crystal	space group	case	functional	mean atomic volume [Å3/atom]	experimental value
α-Sn	Fd-3m	-	revTPSS	35	volume = 34.19 Å³/atom (diffraction)
rhombohedral In4NAs3	R3m, no. 160	(10-10) in-plane biaxial strain of -2.4%	DFT-LDA	23	-
Cu3Au-type Ir3Ta	-	-	r2SCAN meta-GGA	15	volume = 14.70 Å³/atom (diffraction)
14H-SiC	-	-	DFT (PBE)	10	volume = 10.35 Å³/atom (diffraction)
hexagonal ZnTe	P6_3mc, no. 186	-	DFT (PBEsol)	28	ZnTe (F-43m): volume = 28.08 Å³/atom (diffraction)
zinc-blende CdTe	-	(001) in-plane biaxial strain of -2.4%	WC	33	unstrained CdTe (F-43m): volume = 34.01 Å³/atom (diffraction)
B3NP2	Imm2	+1% biaxial strain in the (100) plane	PET-OMAD-S (machine-learned potential)	10	-
orthorhombic Mn2NaF7	Cmmm, no. 65	-	PBE+U	14	-